Calculated properties

r2SCAN meta-GGA run on InN (F-43m), (110) surface, 3.5 Å film finished: ionization energy = 5.6 eV
GGA-PBE run on In2PSb (R3m), (11-20) slab, 4.4 Å thick film finished: ionization energy = 4.9 eV
DFT-LDA run on β-Ge3N4, (0001) slab, 7.7 Å thick film finished: ionization energy = 6.1 eV
PBE+D3(BJ) run on In2SeS (R3m), freestanding sheet, number of layers: 2 (remark: doubtful) finished: ionization energy = 6.0 eV
PBE+D3(BJ) run on InAl2P3, film with its surfaces parallel to the (010) planes, approx. thickness: 12 Å, orientation: {110} (parent cubic basis), substitution: Sb for outermost P finished: ionization energy = 4.4 eV
PBE+D3(BJ) run on Ga2SeS (R3m), sheet, 3 layers (remark: doubtful) finished: ionization energy = 5.9 eV
GGA-PBEsol run on GaInPSb (R3m), (11-20) slab, 4.2 Å thick film finished: ionization energy = 5.1 eV
GGA-PBE run on beta-Ga2O3, (100) slab, 17.9 Å thick film finished: ionization energy = 7.0 eV
HSE06 hybrid DFT run on B2NP (R3m), (11-20) surface, 7.2 Å film finished: ionization energy = 5.5 eV
SCAN run on TiSnO4 (Cmmm), (100) surface, 10.0 Å film finished: ionization energy = 7.9 eV
HSE06@PBE run on In2GaAlN4 (Cm), (010) slab, 8.4 Å thick film finished: ionization energy = 6.2 eV
GGA-PBEsol run on monoclinic InGaO3, (100) slab, 12.7 Å thick film finished: ionization energy = 6.7 eV
r2SCAN meta-GGA run on antifluorite K2Te, (111) slab, 14.3 Å thick film finished: ionization energy = 3.7 eV
r2SCAN meta-GGA run on InSe, Zn(In) center in a sheet, 1 out of 24 (remark: doubtful) finished: ionization energy = 5.9 eV
r2SCAN meta-GGA run on HfTiO4, film with its surfaces parallel to the (100) planes, approximately 12 Å thick, indexed in the ordered unit cell, with Te on the outermost O sites finished: ionization energy = 5.2 eV
optB88-vdW run on MoSeTe (Pm), freestanding sheet, 1-layer (remark: doubtful) finished: ionization energy = 5.1 eV
GGA-PBE run on MgGeBr6, sheet finished: ionization energy = 7.2 eV
SCAN run on GaAl2As3 (Imm2), (010) slab, 12.2 Å thick film finished: ionization energy = 5.4 eV
PW91 run on TaC (F-43m), (110) surface, 6.7 Å film finished: ionization energy = 4.2 eV
DFT-LDA run on Ga2AlAs3 (P3m1), (11-20) surface, 8.1 Å film finished: ionization energy = 5.2 eV
PBE+D3(BJ) run on Ti2N2ClBr (R3m), freestanding sheet, number of layers: 2 (remark: doubtful) finished: ionization energy = 5.5 eV
GGA-PBE run on Ta2O5 (C2/m), (001) slab, 13.8 Å thick film finished: ionization energy = 6.4 eV
DFT-LDA run on GeSc2SeTe3 (Imm2), (100) slab, 14.5 Å thick film finished: ionization energy = 5.1 eV
r2SCAN meta-GGA run on WS2 (P63/mmc), freestanding sheet, 1-layer finished: ionization energy = 5.9 eV; vs measured: WS2 (R3m): ionisation energy = 5.74 eV (film, 1 layer)